Task: estimate the LDA+U result for TaVO5 (I4mm, No. 107).
Answer: atomic volume 16.6 Å³/atom
Experiment gives TaVO5 (Pnma) a volume of 16.19 Å³/atom (diffraction).